Computed values

GeSi3C4 (Pmn21, No. 31)
functional: r2SCAN
r2SCAN electronic dielectric constant: 6.87

CsDyS2 (R-3m, No. 166)
functional: Boltzmann equation in r²SCAN+rVV10
κL,max/κL,min at 300 K (r2SCAN, BTE): 1.55
lowest directional κL at 300 K (r2SCAN, phonon BTE): 2.95 W m-1 K-1
mean phonon Γ/ω (r2SCAN+vdW, 300 K): 1.7 %
BTE-calculated mean phonon thermal conductivity κph at 300 K using the r²SCAN functional: 4.04 W m-1 K-1

InHf2O4N (Cmcm, No. 63)
functional: r2SCAN
magnetic moment per atom: 0.0 μ_B/atom

CaV2O6 (P-3, No. 147)
functional: r2SCAN
ΔEf: -2.7 eV/atom
experimental value: CaV2O6 (C2/m): formation enthalpy = -2329 kJ/mol (298 K, Kubaschewski's thermochemical tables)

LiBC (P63/mmc, No. 194)
functional: HISS
band gap calculated with HISS: 1.94 eV
offset of the lowest direct gap above the band gap calculated with HISS: 0.34 eV

CsNdSb4O12 (P-31m, No. 162), carriers: electrons
functional: PBEsol, with HSE06's band energies
electron mobility along the highest-mobility axis (full matrix elements): 52 cm² V⁻¹ s⁻¹
ab-plane electron mobility μe for tetragonal, trigonal or hexagonal symmetry: 52 cm² V⁻¹ s⁻¹
c-axis electron mobility (tetragonal, trigonal or hexagonal): 29 cm² V⁻¹ s⁻¹
product of the electron mobility and the 3/2 power of the relative DOS effective mass: 14 cm² V⁻¹ s⁻¹
momentum relaxation time τm of electrons: 12 fs
abs(S) at ne = 10¹⁸ cm⁻³ (same model): 360 uV/K

CuAg2Ge2Si3P6 (I-42m)
functional: r2SCAN
magnetic moment per atom: 0.0 μ_B/atom

Ga2TiO5 (Pnma)
functional: r2SCAN
static k value: 51

K2Se3 (Aea2, No. 41)
functional: an independent-particle absorption spectrum (r²SCAN+rVV10, shifted to HSE06's gap)
calculated offset of the absorption edge above Eg: 0.03 eV

ZnGa2GeN4 (Cmc21), temperature: 300
functional: HSE06
largest principal value of the lattice thermal conductivity tensor at 300 K (HSE06, phonon BTE): 104.15 W m-1 K-1
mean phonon thermal conductivity κph at 300 K for isotopically pure material (Boltzmann transport, HSE06): 104.86 W m-1 K-1
relative weight of the four-phonon channel in the scattering of phonons that carry heat, from HSE06-based Boltzmann transport at 300 K: 3.1 %
mean free path above which phonons carry half of the heat at 300 K (Boltzmann transport, HSE06): 552.1 nm
aa component of the lattice thermal conductivity tensor at 300 K (phonon Boltzmann equation, DFT-HSE06): 92.76 W m-1 K-1
lattice thermal conductivity along the b axis at 300 K from the Boltzmann transport equation with HSE06: 87.08 W m-1 K-1

Be4Ti5B8O26 (I-4, No. 82)
functional: r²SCAN+U
V/N: 8 Å³/atom

KTiSiO4F (Pna21, No. 33), temperature: 300
functional: r2SCAN
fractional four-phonon contribution to the inverse lifetime of heat-carrying phonons at 300 K from Boltzmann transport theory at the r2SCAN level: 12.9 %
MFP below which phonons contribute 50% of κ_lat at 300 K (r²SCAN, BTE): 19.5 nm

Na2CuAl3Se6 (C2/c, No. 15)
functional: r2SCAN
bulk elastic modulus: 37 GPa

RbGeI3 (R3m, No. 160)
functional: r²SCAN+rVV10
V/N: 68 Å³/atom
experimental value: RbGeI3 (Pm-3m): volume = 43.07 Å³/atom (diffraction)

MgSb2Te4 (R-3m), temperature: 300, bands: hse06, carriers: electrons, doping: 19
functional: phonons at Γ and the response to a field (r²SCAN+D4)
total (electronic + ionic) dielectric constant passed to AMSET: 59.8
effective polar-mode energy Epo: 20 meV

MgIn4N5 (I-4, No. 82), wavelength: 633, thickness: 10
functional: r²SCAN+rVV10, for the best-conducting or the mean polarisation
lowest plasmon energy (best-conducting or mean polarization): 1.50 eV